Simulation summary

At the r²SCAN level, ordered Mg₀.₂₅Cd₀.₇₅O in P3m1, No. 156 shows an arithmetic mean of the Voigt and Reuss shear moduli of 20.68 GPa, a polycrystalline Young's modulus (Hill) of 58.35 GPa, a C11 of 131.6 GPa, a C12 of 89.39 GPa and a C13 of 96.60 GPa.
At the SevenNet-0 (machine-learned potential) level, calcium titanium ruthenium oxide (Ca₂TiRuO₆) in P4/mmm, No. 123 shows an arithmetic mean of the Voigt and Reuss shear moduli of 69.53 GPa, a polycrystalline Young's modulus (Hill) of 184.4 GPa, a C11 of 264.1 GPa, a C12 of 141.1 GPa, a C13 of 126.8 GPa and a C33 of 276.2 GPa.
According to GFN1-xTB (tight binding), hafnium vanadium nitride (HfV₄N₅) in Immm, No. 71 has an arithmetic mean of the Voigt and Reuss shear moduli of 67.19 GPa, a polycrystalline Young's modulus (Hill) of 179.5 GPa, a Poisson's ratio (Hill) of 0.336, a longitudinal sound velocity vl (polycrystalline) of 5.540 km/s, a transverse elastic wave velocity in the polycrystal of 2.755 km/s and a Debye temperature derived from elastic moduli of 451.3 K.
According to PET-OMAD-S (machine-learned potential), BaSrHgSb2 in P3m1 has an arithmetic mean of the Voigt and Reuss shear moduli of 15.16 GPa, a polycrystalline Young's modulus (Hill) of 39.59 GPa, a C11 of 59.30 GPa, a C12 of 32.16 GPa, a C13 of 19.03 GPa and a C33 of 50.42 GPa.
At the SevenNet-l3i5 (machine-learned potential) level, lithium hafnium molybdenum oxide (Li₂HfMoO₆) in R3̄, No. 148 shows an arithmetic mean of the Voigt and Reuss shear moduli of 73.77 GPa, a polycrystalline Young's modulus (Hill) of 187.4 GPa, a C11 of 231.6 GPa, a C12 of 68.38 GPa, a C13 of 102.2 GPa and a C33 of 217.7 GPa.
At the PET-OMat-S (machine-learned potential) level, NiMn₃Sb₃As₅ in Pm, No. 6 (remark: not the ground state) shows an arithmetic mean of the Voigt and Reuss shear moduli of 57.78 GPa and a polycrystalline Young's modulus (Hill) of 148.9 GPa.
According to MACE-MPA-0 (machine-learned potential), vanadium nickel lead silicide (V₄Ni₄PbSi₃) in P4̄3m, No. 215 has an arithmetic mean of the Voigt and Reuss shear moduli of 54.46 GPa, a polycrystalline Young's modulus (Hill) of 144.4 GPa, a C11 of 204.6 GPa, a C12 of 104.3 GPa, a C44 of 57.56 GPa and a Poisson's ratio (Hill) of 0.325.
According to SevenNet-l3i5 (machine-learned potential), Ti₂LuS₄I in P4/mmm, No. 123 has an arithmetic mean of the Voigt and Reuss shear moduli of 20.91 GPa, a polycrystalline Young's modulus (Hill) of 55.86 GPa, a C11 of 146.6 GPa, a C12 of 59.13 GPa, a C13 of 25.51 GPa and a C33 of 60.60 GPa.
According to PET-MAD-S 1.6 (machine-learned potential), mercury zinc tin phosphide (HgZn₂Sn₃P₆) in P4̄m2, No. 115 has an arithmetic mean of the Voigt and Reuss shear moduli of 35.53 GPa, a polycrystalline Young's modulus (Hill) of 90.31 GPa, a C11 of 118.4 GPa, a C12 of 28.46 GPa, a C13 of 49.95 GPa and a C33 of 97.68 GPa.
At the SevenNet-0+D3(BJ) (machine-learned potential) level, ZnSr₂TeO₆ in C2/m, No. 12 shows an arithmetic mean of the Voigt and Reuss shear moduli of 36.07 GPa, a polycrystalline Young's modulus (Hill) of 98.50 GPa, a Poisson's ratio (Hill) of 0.365, a longitudinal sound velocity vl (polycrystalline) of 5.296 km/s, a transverse elastic wave velocity in the polycrystal of 2.441 km/s and a Debye temperature derived from elastic moduli of 350.6 K.
At the PET-MAD-S 1.6 (machine-learned potential) level, ordered GaP₀.₅As₀.₅ in P4̄m2, No. 115 (on the lattice of Al2PAs) shows an arithmetic mean of the Voigt and Reuss shear moduli of 44.55 GPa, a polycrystalline Young's modulus (Hill) of 109.4 GPa, a C11 of 134.5 GPa, a C12 of 20.32 GPa, a C13 of 46.48 GPa and a C33 of 107.4 GPa.
According to PBEsol, potassium magnesium antimonide (KMgSb) in P4/nmm, No. 129 has an arithmetic mean of the Voigt and Reuss shear moduli of 15.48 GPa, a polycrystalline Young's modulus (Hill) of 38.47 GPa, a C11 of 57.26 GPa, a C12 of 7.58 GPa and a C13 of 14.52 GPa.
According to SevenNet-0 (machine-learned potential), zinc gallium aluminum oxide (Zn₂GaAl₃O₈) in Cm, No. 8 has an arithmetic mean of the Voigt and Reuss shear moduli of 57.33 GPa, a polycrystalline Young's modulus (Hill) of 155.1 GPa, a Poisson's ratio (Hill) of 0.353, a longitudinal sound velocity vl (polycrystalline) of 7.317 km/s, a transverse elastic wave velocity in the polycrystal of 3.488 km/s and a Debye temperature derived from elastic moduli of 536.7 K.
At the r²SCAN level, calcium antimonide (Ca₂Sb) in I4/mmm, No. 139 shows an arithmetic mean of the Voigt and Reuss shear moduli of 29.36 GPa, a polycrystalline Young's modulus (Hill) of 69.92 GPa, a C11 of 68.64 GPa, a C12 of 16.65 GPa, a C13 of 18.86 GPa and a C33 of 97.92 GPa.
At the PET-OMat-S (machine-learned potential) level, AlCuNBr in R3m, No. 160 shows an arithmetic mean of the Voigt and Reuss shear moduli of 18.03 GPa, a polycrystalline Young's modulus (Hill) of 47.55 GPa, a C11 of 115.9 GPa, a C12 of 51.12 GPa, a C13 of 13.94 GPa and a C33 of 51.70 GPa.
According to CHGNet 0.3.0 (machine-learned potential), ZrGeO₄ in Pmn2₁, No. 31 has an arithmetic mean of the Voigt and Reuss shear moduli of 76.99 GPa, a polycrystalline Young's modulus (Hill) of 203.7 GPa, a Poisson's ratio (Hill) of 0.323, a longitudinal sound velocity vl (polycrystalline) of 7.323 km/s, a transverse elastic wave velocity in the polycrystal of 3.747 km/s and a Debye temperature derived from elastic moduli of 553.6 K.
At the PET-MAD-S 1.6 (machine-learned potential) level, Pb₂CaPSb in P3m1, No. 156 shows an arithmetic mean of the Voigt and Reuss shear moduli of 9.40 GPa, a polycrystalline Young's modulus (Hill) of 25.38 GPa, a C11 of 62.16 GPa, a C12 of 21.38 GPa, a C13 of 15.23 GPa and a C33 of 35.85 GPa.
At the PET-MAD-S 1.6 (machine-learned potential) level, ordered GeS₁.₇₅Se₀.₂₅ in R3m, No. 160 shows an arithmetic mean of the Voigt and Reuss shear moduli of 31.57 GPa, a polycrystalline Young's modulus (Hill) of 80.11 GPa, a C11 of 107.7 GPa, a C12 of 34.80 GPa, a C13 of 28.26 GPa and a C33 of 121.7 GPa.
Experiment gives Nb (Im-3m) a shear modulus of 37.5 GPa (bcc), a Young's modulus of 105 GPa (bcc), a C11 of 247 GPa (bcc), a C12 of 134 GPa (single crystal, 300 K), a C44 of 28.7 GPa (bcc, single crystal, adiabatic) and a Poisson's ratio of 0.38 (bcc, 293 K). At the GFN1-xTB (tight binding) level, body-centered cubic Nb shows an arithmetic mean of the Voigt and Reuss shear moduli of 35.59 GPa, a polycrystalline Young's modulus (Hill) of 95.47 GPa, a C11 of 141.5 GPa, a C12 of 79.49 GPa, a C44 of 39.03 GPa and a Poisson's ratio (Hill) of 0.341.
In experiments on CdTe (F-43m), the shear modulus is 14.2 GPa. In experiments on CdTe (cubic, F-43m), the Young's modulus is 36.52 GPa. In experiments on CdTe (zincblende, F-43m), the Poisson's ratio is 0.41. According to PET-OMat-S (machine-learned potential), rock-salt CdTe in Fm-3m has an arithmetic mean of the Voigt and Reuss shear moduli of 20.33 GPa, a polycrystalline Young's modulus (Hill) of 52.48 GPa, a C11 of 78.91 GPa, a C12 of 23.32 GPa, a C44 of 16.45 GPa and a Poisson's ratio (Hill) of 0.291.
According to GFN1-xTB (tight binding), Ti5MoC6 in C2/m has an arithmetic mean of the Voigt and Reuss shear moduli of 136.9 GPa, a polycrystalline Young's modulus (Hill) of 348.0 GPa, a Poisson's ratio (Hill) of 0.271, a longitudinal sound velocity vl (polycrystalline) of 8.718 km/s, a transverse elastic wave velocity in the polycrystal of 4.888 km/s and a Debye temperature derived from elastic moduli of 755.9 K.
At the MACE-MPA-0 (machine-learned potential) level, ordered NiSe₀.₂₅Te₀.₇₅ in P6̄m2, No. 187 shows an arithmetic mean of the Voigt and Reuss shear moduli of 26.14 GPa, a polycrystalline Young's modulus (Hill) of 72.09 GPa, a C11 of 144.6 GPa, a C12 of 91.04 GPa, a C13 of 68.89 GPa and a C33 of 147.3 GPa.
According to vdW-DF-C09, lithium arsenide (Li₃As) in Fm3̄m, No. 225 has an arithmetic mean of the Voigt and Reuss shear moduli of 36.26 GPa, a polycrystalline Young's modulus (Hill) of 84.85 GPa, a C11 of 64.17 GPa, a C12 of 32.19 GPa and a C44 of 62.14 GPa.
According to MACE-MPA-0 (machine-learned potential), calcium lead tin oxide (CaPbSn₂O₆) in P4/mmm, No. 123 has an arithmetic mean of the Voigt and Reuss shear moduli of 80.95 GPa, a polycrystalline Young's modulus (Hill) of 205.6 GPa, a C11 of 274.9 GPa, a C12 of 86.95 GPa, a C13 of 84.74 GPa and a C33 of 275.5 GPa.